First-principles data

Task: estimate the GGA-PBEsol result for Pt2InF8 (C2/m, #12) ((010) biaxial strain, ε = +2%).
Answer: volume 15 Å^3/atom

Q: What does MACE-MPA-0 (machine-learned potential) give for Ag2GeSn (P4/mmm, #123)?
A: The volume is 21 Å^3/atom.

Task: estimate the LDA result for Nb3In (Pm-3n) (-0.5% biaxial strain in the (110) plane).
Answer: volume 18 Å^3/atom
Experiment gives unstrained Nb3In (Pm-3n) a volume of 18.64 Å³/atom (diffraction).

Task: estimate the HSE06 result for CaMnCr4Se8 (F-43m) (+0.5% uniaxial strain along [111]).
Answer: volume 23 Å^3/atom

Q: What does PET-OMat-S (machine-learned potential) give for YScAl6 (P-6m2, #187)?
A: The volume is 19 Å^3/atom.

Task: estimate the GGA-PBEsol result for V9Ti2Re (Cmmm, #65).
Answer: volume 14 Å^3/atom

Q: What does PET-OMAD-S (machine-learned potential) give for TiSi3C4 (P3m1, #156) (uniaxial [0001] strain of +2.4%)?
A: The volume is 11 Å^3/atom.

Q: What does r²SCAN give for Mg3ZnSe4 (R-3m)?
A: The volume is 20 Å^3/atom.

Task: estimate the LDA result for HfSe2BrCl (P1, #1).
Answer: volume 25 Å^3/atom

Q: What does MACE-MPA-0 (machine-learned potential) give for PdNiAgIn2 (P3m1, #156) (at a pressure of 12 GPa)?
A: The volume is 17 Å^3/atom.

Q: What does r²SCAN give for YCo2Ni2Sn (Cmmm, #65)?
A: The volume is 16 Å^3/atom.

Q: What does GGA-PBEsol give for Mg2Sc2Ni (I4/mmm, #139) ((001) biaxial strain, ε = +1%)?
A: The volume is 20 Å^3/atom.

Task: estimate the GGA-PBEsol result for Ta4Al (I4/m, #87).
Answer: volume 17 Å^3/atom

Task: estimate the mBEEF result for Sr2OPo (P4/nmm, #129).
Answer: volume 29 Å^3/atom

Q: What does HSE06 give for In2Al2PAs3 (Cm, #8)?
A: The volume is 25 Å^3/atom.

Q: What does GGA-PBEsol give for Cu2B2S3Se (C2, #5) ((001) biaxial strain, ε = +2%)?
A: The volume is 15 Å^3/atom.

Task: estimate the LDA result for InMnVBr6 (P312, #149).
Answer: volume 27 Å^3/atom

Task: estimate the SevenNet-l3i5 (machine-learned potential) result for CaPt3B2 (P6/mmm).
Answer: volume 14 Å^3/atom

Task: estimate the r²SCAN result for Mg4AuSn (I422, #97).
Answer: volume 22 Å^3/atom

Task: estimate the TPSSh result for lithium hydride (R3m, #160) ((0001) biaxial strain, ε = -1.5%).
Answer: volume 8 Å^3/atom
In experiments on unstrained LiH (Fm-3m), the volume is 8.16 Å³/atom (diffraction).

Q: What does GGA-PBEsol give for RbLiCdS2 (I-4m2, #119)?
A: The volume is 24 Å^3/atom.

Task: estimate the SCAN+rVV10 result for Al2BPAs2 (P3m1) (at 3 GPa).
Answer: volume 18 Å^3/atom

Task: estimate the GGA-PBEsol result for Ta3Ru (Immm).
Answer: volume 16 Å^3/atom

Task: estimate the rev-vdW-DF2 result for TiNiGe (Pnma, #62) ((001) biaxial strain, ε = +0.75%).
Answer: volume 14 Å^3/atom